Pb₂BaTe₃ (space group P-3m1, no. 164) ((0001)-plane biaxial strain: +1%, cell clamped out of plane) was studied in r²SCAN, where its hole effective mass (harmonic mean over directions) equals 0.356 m0, its median of the optical transition energies equals 3.175 eV, its elastic strain energy equals 1.712 meV atom⁻¹ and its average in-plane stress (tensile positive) equals 0.788 GPa.
In experiments on PtTi (Pm-3m), the volume is 16.26 Å³/atom (diffraction). B2 PtTi was studied in GGA-PBEsol, where its average volume per atom equals 15.5 Å³ per atom.
AgAu₄ (space group I4/m, no. 87) was studied in SevenNet-l3i5 (machine-learned potential) (remark: without LO-TO splitting), where its top zone-centre optical mode equals 122 cm-1.
NiPt₅Sb (space group P4/mmm, no. 123) was studied in DFT-LDA, where its computed Eg equals 0.00 eV.
As measured, C6H13ClN2 (Cmc21) at ambient pressure has a volume of 8.37 Å³/atom (120 K, diffraction). C₆H₁₃ClN₂ (space group Cmc2₁, no. 36) (at a pressure of 3 GPa) was studied in r2SCAN+D4, where its average volume per atom equals 7.0 Å³ per atom.
Within HSE06+D3, Li4H16Sb3PC4O12 (space group P1) is found to have an average volume per atom of 11.1 Å³ per atom.
Within mBJ, MgCd3Se4 (space group R3m) is found to have an effective mass of electrons of 0.20 m0.
orthorhombic GeS (space group Pnma) (+5.4% shear strain between [010] and [001]) was studied in HLE16 (remark: doubtful), where its absorption index k at 589 nm equals 0.021.